First-principles data

According to DD-RSH-CAM, YC3O6H3 (No. 160) has a theoretical smallest direct gap of 8.369 eV.

According to RS-DDH, KSeO2H (P21/m) (on the lattice of KSeO2F) has a theoretical smallest direct gap of 5.623 eV.

At the PBEsol level, AsB4P2Sb (No. 115) shows a theoretical smallest direct gap of 0.701 eV.

At the LDA level, BN (boron nitride) (No. 42) (shear strain of +3.6% between the [001] and [010] directions) shows a theoretical smallest direct gap of 4.393 eV. Measurements on BN (hexagonal layered, P63/mmc) find a smallest direct gap of 6.36 eV (film, 300 K, photocurrent excitation spectroscopy).

According to GW (G₀W₀@HSE06), O4PbSi (No. 113) (fixed SnSiO4 cell) has a theoretical smallest direct gap of 2.917 eV.

At the CAM-B3LYP+SOC level, Hg2SSe3Te2 (No. 8) (under biaxial strain of +0.75% in the (001) plane) shows a theoretical smallest direct gap of 3.589 eV.

According to revPBE0, Mg5S4Se (No. 160) has a theoretical smallest direct gap of 4.468 eV.

According to HSE06, BaMg2N2 (No. 164) has a theoretical smallest direct gap of 2.300 eV.

According to DD-PBE0, half-Heusler HfPtGe (F-43m) (+1.2% uniaxial strain along [001]) has a theoretical smallest direct gap of 1.508 eV.

At the r2SCAN level, AlAs2Ga2InP2 (No. 8) shows a theoretical smallest direct gap of 1.368 eV.

At the PBEsol level, LiNaS (No. 129) shows a theoretical smallest direct gap of 3.099 eV.

At the AM05 level, BaBi2O2SrTe3 (No. 8) shows a theoretical smallest direct gap of 1.267 eV.